Simulation summary

According to TPSS, YNbSe4 [P-6m2] has a calculated E_gap of 0.00 eV. According to PBE0@PBE, a sheet of BiSb5Te9 has a calculated smallest direct gap of 1.744 eV. According to PBE, TiO2 [P3221] has a softest optical mode frequency at q = 0 (negative if unstable) of 18.84 cm-1, a ⟨ε∞⟩ of 3.657, a n∞ (orientational average) of 1.912 and a double refraction (ne − no) of 0.036. Experiment gives TiO2 (anatase, I41/amd) a refractive index of 2.5612 (at 589.3 nm). Experiment gives TiO2 (phase not stated) a size of the birefringence of 0.287 (single crystal). Experiment gives TiO2 (rutile, P42/mnm) an electronic permittivity of 7.3 (square of refractive index). According to PBEsol, Pb4SSeTe2 [R3m] has a calculated smallest direct gap of 0.344 eV. At the WC level, fcc Ir [Fm-3m] shows a mean atomic volume of 14.2 Å³/atom. Experimentally, it has a volume of 14.15 Å³/atom (diffraction). At the HSE06 level, PbSnO3 [P4mm] shows a calculated smallest direct gap of 3.594 eV. In the lab, PbSnO3 (Fd-3m) shows a band gap of 2.8 eV (powder, UV-vis diffuse reflectance). According to PBE, NbAsO5 [P4/nmm] ([110] axis strained by +2%, remaining dimensions unchanged) has a ⟨dNN⟩ of 1.728 Å, a d_min(O–first shell) of 1.709 Å and a maximum first-shell bond length around oxygen of 1.774 Å. According to PET-MAD-S 1.6 (machine-learned potential), HfTi2MoN4 [P3m1] (remark: without LO-TO splitting) has a highest phonon wavenumber at q = 0 (without LO–TO splitting) of 685 cm-1. At the GLLB-SC level, InGa2N3 [P3m1] (ε_biax = +3% in the (0001) plane, all other strains zero) shows a harmonic average of the effective mass of holes over crystal directions of 0.309 m₀. According to PBEsol, TiBiO3 [Pm-3m] has a magnetization M of 0.00 μ_B/atom. According to r2SCAN, Pt3Ni5Si4 [P3m1] has a near-Fermi-level density of states (DOS, window half-width ≈ 0.4 eV) of 0.400 states/eV per atom. According to PBEsol, NaYIr5Cu5 [Cmm2] (constrained to the NaYIr5Au5 lattice) has a near-Fermi-level density of states (DOS, window half-width ≈ 0.4 eV) of 0.778 states/eV per atom. According to BLYP, VCuCl2F [C2/m] (6 GPa) has a maximum atom-resolved spin moment of 2.597 μ_B. According to PBE, Nb8CN7 [P-3m1] has a calculated E_gap of 0.00 eV. At the PBE level, SiGe5P8 [Pm] (4 GPa) shows a mean atomic volume of 21.6 Å³/atom. At the RPBE level, rock-salt ScN [Fm-3m] shows a polycrystalline longitudinal sound velocity of 9.688 km/s, a polycrystalline transverse sound velocity of 6.017 km/s and a ΘD (elastic) of 869.9 K. Experiment gives it a Debye temperature of 721 K. At the PBE level, SnGeSi6 [P-42m] (1 GPa) (remark: without LO-TO splitting) shows a highest phonon wavenumber at q = 0 (without LO–TO splitting) of 465 cm-1. According to r2SCAN, NaAsNCl [R3m] has a heat of formation of -0.40 eV/atom. At the PBEsol level, NaTlSe2 [I-4m2] (remark: doubtful) shows an average vF of 8.699 10⁵ m/s. According to rev-vdW-DF2, SnZnS2 [P-6m2] has a mean atomic volume of 27.9 Å³/atom. According to optB88-vdW, SnHf2MoS8 [P3m1] has a near-Fermi-level density of states (DOS, window half-width ≈ 0.4 eV) of 0.242 states/eV per atom. At the MACE-MPA-0 (machine-learned potential) level, Co4Cu3Al7 [P3m1] (under uniaxial strain of +1.6% in the [11-20] direction) shows a mean atomic volume of 13.1 Å³/atom. According to PET-OMAD-S (machine-learned potential), Lu3ZrTe4 [Pm-3m] has a heat of formation of -0.88 eV/atom. According to PBEsol, GeS [R3m] has a mean atomic volume of 19.3 Å³/atom. In experiments on GeS (Pnma), the volume is 20.48 Å³/atom (diffraction).